Simulation summary

[PBE] CuAgCl₂ in P4̄m2: mean electron effective mass = 0.20 m_e
[PET-OMat-S (machine-learned potential)] InSb, (111) biaxial strain, ε = -2% (remark: without LO-TO splitting): highest zone-center phonon frequency = 168 cm-1; vs lab value: unstrained InSb (zinc blende, F-43m): highest zone-centre phonon = 180 cm⁻¹ (Raman spectroscopy)
[PBEsol] HfSn₃Se₈ in Cmmm, at p = 0.5 GPa: volume = 25.0 Å³/atom
[LDA] O3-NaCrO₂: largest spin moment on one atom = 2.783 μB
[r²SCAN] KLiH₂S₂ in P4̄m2 (remark: doubtful): hole mass (harmonic mean over directions) = 1.189 m_e
[r²SCAN] GeSiO₄ in C222₁: calculated band gap = 5.20 eV
[PET-OMat-S (machine-learned potential)] CuS in Fm3̄m: formation energy = -0.08 eV/atom; vs lab value: CuS (P63/mmc): formation enthalpy = -53.1 kJ/mol (298 K)
[LDA] Mg₅S₃SeTe in Imm2 (remark: doubtful): hole mass (harmonic mean over directions) = 0.610 m_e
[PET-MAD-S 1.6 (machine-learned potential)] MgZnO2 in R3m, +2.4% biaxial strain in the (0001) plane: volume = 12.2 Å³/atom
[BLYP] Li₃NbS₄ in P4̄3m, in the unit cell of Li₃CrS₄: bulk modulus = 13 GPa
[revPBE+D3] GaAl2N3 in Cm, Cm order with 39% unlike pairs (remark: doubtful: it includes the strain energy of another functional's geometry): formation energy = -1.03 eV/atom
[PBEsol] HgMgS₂ in P3m1: lowest optical phonon at the zone centre (negative if imaginary) = 44.99 cm⁻¹
[PBEsol] LiCaP in P6̄2m: hole mass (harmonic mean over directions) = 0.314 m_e, shear modulus (Hill average) = 43.44 GPa, Young's modulus (Hill average) = 102.4 GPa, elastic constant C11 = 97.06 GPa, elastic constant C12 = 23.59 GPa
[revTPSS] Li₂SnTeO₆ in R3: volume = 10.5 Å³/atom; vs lab value: Li2SnTeO6 (Pnn2): volume = 10.89 Å³/atom (diffraction)
[revPBE] VNbC2 in P-6m2, -3% biaxial strain in the (0001) plane, other dimensions held: calculated band gap = 0.00 eV
[PBEsol] HfVO₄ in Cmmm: net magnetic moment = 0.17 μB/atom
[SevenNet-l3i5 (machine-learned potential)] HfMoN₂ in P3̄m1, (112̄0) biaxial strain, ε = +1.6%: energy relative to the unstrained cell = 8.759 meV/atom, mean in-plane stress, positive in tension = 7.942 GPa
[HSE06] CdI₂, 2D sheet: ionization energy = 6.95 eV
[EAM (force field)] Ti₃TaCo₁₂ in R3̄m, (0001) biaxial strain, ε = -1.2%: volume = 12.4 Å³/atom
[PBEsol] CoAgGe₂ in Pmn2₁: density of states within about 0.2 eV of the Fermi level = 0.498 states/eV per atom
[PBEsol] SrF2 in Pnma (remark: doubtful: it includes the strain energy of another functional's geometry): energy relative to the fluorite structure = 38.25 meV/atom
[PBEsol] magnetite (Fe₃O₄) in Fd3̄m (remark: doubtful: the average over energy may be far from the value at the Fermi level itself, and can even change the other way): spin polarisation near the Fermi level = -74.36 %
[PBE] Ta5Al2C3 in R-3m, at 4 GPa: lattice constant a = 3.082 Å, lattice constant c = 49.54 Å, density = 12.16 g/cm³, mean distance to the nearest neighbour = 2.314 Å, shortest distance from C to its first shell of neighbours = 2.173 Å, longest distance from C to its first shell of neighbours = 2.212 Å
[PBEsol] 2H-GaP, strained +3.6% in shear between [0001] and [112̄0]: mean distance to the nearest neighbour = 2.344 Å, shortest distance from P to its first shell of neighbours = 2.344 Å, longest distance from P to its first shell of neighbours = 2.363 Å
[RPBE] VW3Ge4Si4 in Imm2, at 7.5 GPa: calculated band gap = 0.00 eV
[PBEsol] GaB₄P₅ in Cm: lowest optical phonon at the zone centre (negative if imaginary) = 107.5 cm⁻¹
[optB88-vdW] SiS₂ in I4̄2d, in the unit cell of GeS₂ (remark: doubtful: it relaxed to a cell whose proportions differ from the given one's by over 8%; without LO-TO splitting): highest zone-center phonon frequency = 497 cm-1; vs lab value: unstrained SiS2 (bulk chain structure of edge-sharing tetrahedra, Ibam): highest zone-centre phonon = 630 cm⁻¹ (Raman)
[PBEsol] Cs₃ZnBr₅ in I4/mcm, (001) biaxial strain, ε = -4.5%: energy relative to the unstrained cell = 8.289 meV/atom, mean in-plane stress, positive in tension = -0.812 GPa
[PBEsol] CuCoNi₂Al₄ in Pmmm: formation energy = -0.53 eV/atom
[PBEsol] TaNbO₄ in I4₁md: formation energy = -2.67 eV/atom
[PBE] InGaAl₅As₇ in Cm, -1% uniaxial strain parallel to [010]: lattice constant a = 17.93 Å, lattice constant b = 4.058 Å, lattice constant c = 10.06 Å, density = 4.135 g/cm³, mean distance to the nearest neighbour = 2.488 Å, shortest distance from Al to its first shell of neighbours = 2.465 Å
[SevenNet-l3i5 (machine-learned potential)] Sr2ZrPbO6 in Pmm2: formation energy = -2.41 eV/atom